Simulation summary

formula	symmetry	functional	remark	result	measured
CsCdAs	P6_3/mmc	HSEsol	-	volume per atom 34 Å³ per atom	-
silver iodide	Pmmn	r²SCAN	-	formation energy per atom -0.3 eV atom⁻¹	AgI (P63mc): formation enthalpy -62 kJ/mol (at 298 K, from a thermochemical table)
Bi2MnFeO6	Pm	r²SCAN+U+rVV10	-	volume per atom 13 Å³ per atom	-
RbAuTe	Cmcm	PBE	-	mass density 5.47 g/cc; E_hull (compound itself excluded from the hull) 12 meV atom⁻¹; E_coh per atom 2.75 eV atom⁻¹	-
thallium fluoride	Fm-3m	HSEsol	-	formation energy per atom -1.6 eV atom⁻¹	formation enthalpy -1.69 eV/atom (NaCl type)
Rb2MnPdF6	Fm-3m	r²SCAN	-	maximum local magnetic moment 3.94 μB; Js 0.23 T; energy of the lowest non-ferromagnetic order relative to the ferromagnetic state -221.1 meV per magnetic atom	-
PbCu2Pd4O8	I4/mmm	r²SCAN	-	net magnetization 0.0 μB/atom	-
CsNaThF6	Amm2	HSE06	-	net magnetization 0.0 μB/atom	-
Ba4Co2Sc2O11	Cm	r²SCAN+U	-	maximum local magnetic moment 2.93 μB; Js 0.00 T; energy of the lowest non-ferromagnetic order relative to the ferromagnetic state -8.1 meV per magnetic atom	-
Rb2Sn2O3	R-3m	r²SCAN+U	-	formation energy per atom -1.6 eV atom⁻¹	-
KSO3F·H2O	Cc	r²SCAN+rVV10	-	calculated direct band gap 6.07 eV	-
MnInGaO4	R3m	r²SCAN+U	-	volume per atom 12 Å³ per atom	-
Cr3N2	I4/mmm	r²SCAN	-	net magnetization 0.4 μB/atom	-
AgBiS2	P-3m1	r²SCAN+D4	-	E_hull (compound itself excluded from the hull) 41 meV atom⁻¹	-
BaSrBiFeO6	F-43m	r²SCAN+U	-	volume per atom 14 Å³ per atom	-
tavorite-type lithium nickel fluorosulfate	-	r²SCAN	-	average binding energy of the Li atoms 5.07 eV atom⁻¹; relative volume increase over the lattice with all lithium extracted 9.9 %; average voltage for complete lithium deintercalation 5.07 V; energy of the fully Li-extracted structure relative to competing phases 75 meV atom⁻¹; energy above hull after full Li removal 75 meV atom⁻¹	-
Cs2PtAs2	Cmcm	PBE	-	calculated direct band gap 0.84 eV	-
Ba2AuBi	Fm-3m	PBE	-	volume per atom 37 Å³ per atom	-
CaMn2SnS6	C2/m	r²SCAN	-	formation energy per atom -1.0 eV atom⁻¹	-
Rb3BP2	C2/c	r²SCAN	-	mass density 2.79 g/cc; E_hull (compound itself excluded from the hull) -134 meV atom⁻¹; E_coh per atom 3.08 eV atom⁻¹	-
CsMoI4	R3m	r²SCAN+rVV10	-	formation energy per atom -0.8 eV atom⁻¹	-
Tl3SbS3	R3m	r²SCAN+rVV10	the crystal is unstable	energy released on O2 uptake 4.46 eV per molecule	-
Mn2F7	C2	r²SCAN+U	the magnetic order is undecided	net magnetization 0.1 μB/atom	-
Li2InAlS4	Pc	r²SCAN+rVV10	-	volume per atom 21 Å³ per atom	-